DFT results

Q: What does DFT (r2SCAN) give for WAlO4 [Cmmm] (+3.6% biaxial strain in the (010) plane)?
A: The cell parameter a is 6.561 Å, the cell length b is 6.504 Å, the cell parameter along the c axis is 2.929 Å, the ρ is 7.303 g/cm3, the ⟨dNN⟩ is 1.903 Å and the minimum distance from Al to its nearest neighbors is 1.865 Å.
Experiment gives unstrained WAlO4 (C2/m) a density of 7.69 g/cm³ (single crystal).

Task: estimate the DFT (PBEsol) result for MgSc3Pt2 [P4/mmm].
Answer: cell volume per atom 18.8 Å^3/atom

Q: What does DFT (r2SCAN) give for YAu2Si2 [No. 139]?
A: The cell parameter a is 4.245 Å, the cell parameter along the c axis is 10.19 Å, the ρ is 9.746 g/cm3 and the ⟨dNN⟩ is 2.576 Å.
Experimentally, it has a = 4.23, c = 10.18 Å (ThCr2Si2 type, X-ray powder diffraction).

Q: What does hybrid DFT (HSE06) give for Cs2SnCl2I2 [No. 139] ((100)-plane biaxial strain: +1.6%)?
A: The computed band gap Eg is 2.18 eV.
When unstrained Cs2SnCl2I2 (I4/mmm) is measured, the band gap is 2.62 eV.

Task: estimate the r2SCAN+D3(BJ) result for copper(II) metasilicate (CuSiO3) [No. 51] ((001)-plane biaxial strain: +0.5%) (remark: not the ground state).
Answer: lowest optical phonon frequency at Γ (imaginary shown as negative) 44.21 cm⁻¹

Task: estimate the DFT (r2SCAN) result for CsRb3Na2P2 [P3m1] (remark: doubtful).
Answer: orientationally averaged effective hole mass (harmonic average) 1.232 m_e

Task: estimate the optB88-vdW result for HgIn4As4S [R3m] (on the lattice of HgIn4P4S).
Answer: computed band gap Eg 0.00 eV

Task: estimate the HSE03 result for Sc2TiCu3 [No. 65] (remark: doubtful).
Answer: cell volume per atom 16.6 Å^3/atom

Task: estimate the HSEsol result for LiRhSe2 [No. 164].
Answer: computed lowest direct bandgap 1.513 eV

Q: What does SevenNet-0 (machine-learned potential) give for ordered Ba0.5Sr0.5N3Cl [No. 6]?
A: The S-wave velocity of the polycrystalline material is 2.291 km s⁻¹ and the Debye temperature from elastic constants is 283.8 K.

Task: estimate the CAM-B3LYP result for ordered In0.2Al0.8As0.4Sb0.6 [No. 8] (uniaxially strained by +1% along [010]).
Answer: computed lowest direct bandgap 4.352 eV

Task: estimate the DFT (PBEsol) result for Sc4AsP2Bi [P2/m].
Answer: electronic density of states near the Fermi level (within about 0.4 eV) 0.240 states/eV per atom, Voigt–Reuss–Hill shear modulus 48.92 GPa, Young's modulus E in the Hill approximation 124.2 GPa, maximum phonon frequency at Γ (simulation cell) 331.8 cm⁻¹, Poisson's ratio (Hill) 0.269 and vL (polycrystal) 5.378 km s⁻¹

Task: estimate the DFT (r2SCAN) result for Al2BiSbTe4 [P2/m] (at 1 GPa).
Answer: largest Bi–ligand distance in the first coordination shell 3.254 Å and ΔV/V0 -2.288 %

Task: estimate the hybrid DFT (HSE06) result for ordered Sc0.2In0.6Ga0.2N [No. 160] ((0001)-plane biaxial strain: -0.75%).
Answer: cell parameter a 3.417 Å, cell parameter along the c axis 42.34 Å, ρ 6.157 g/cm3, ⟨dNN⟩ 2.066 Å, minimum distance from In to its nearest neighbors 2.123 Å and largest In–ligand distance in the first coordination shell 2.170 Å

Task: estimate the DFT (r2SCAN) result for beryllium selenide (BeSe) [No. 136] (under uniaxial strain of +2% in the [001] direction, other dimensions fixed) (remark: without LO-TO splitting).
Answer: ω_max(Γ) 551 cm⁻¹
Experimentally, BeSe (F-43m) has a highest zone-centre phonon of 501 cm⁻¹ (film, Raman scattering).

Task: estimate the hybrid DFT (HSE06) result for BeInAlSe2S2 [No. 5].
Answer: electron band mass 0.24 m_e

Task: estimate the vdW-DF-C09 result for δ-yttrium(II) hydride [No. 225].
Answer: enthalpy of formation -0.88 eV/atom
When it is measured, the formation enthalpy is -226 kJ/mol (from hydrogen-saturated metal and H2 gas, van't Hoff plot).

Q: What does hybrid DFT (HSE06) give for NaClF2 [No. 12]?
A: The computed band gap Eg is 4.43 eV.

Task: estimate the PET-OMAD-S (machine-learned potential) result for YZn2Ge [P4/mmm] (+2.4% biaxial strain in the (001) plane, other dimensions held) (remark: without LO-TO splitting).
Answer: ω_max(Γ) 207 cm⁻¹

Task: estimate the PBEsol+D3(BJ) result for AlGa2Ge [No. 123].
Answer: computed band gap Eg 0.00 eV

Task: estimate the hybrid DFT (HSE06) result for Y2Ni6B [No. 225].
Answer: enthalpy of formation -0.39 eV/atom

Task: estimate the HLE17 result for Ba3As2O8 [No. 166] (same cell size and shape as Ba3Ta2O8).
Answer: computed band gap Eg 4.66 eV

Task: estimate the DFT (PBEsol) result for Hf3ScPd2Au6 [I4mm].
Answer: electronic density of states near the Fermi level (within about 0.4 eV) 0.355 states/eV per atom, Voigt–Reuss–Hill shear modulus 54.54 GPa, Young's modulus E in the Hill approximation 147.9 GPa, maximum phonon frequency at Γ (simulation cell) 240.3 cm⁻¹, ΔE_mix vs. P4mm Sc2PdAu3 and P4mm Hf2PdAu3 -0.911 meV/atom and Poisson's ratio (Hill) 0.356

Task: estimate the DFT (r2SCAN) result for La2Ge2S [No. 166].
Answer: lowest optical phonon frequency at Γ (imaginary shown as negative) 89.42 cm⁻¹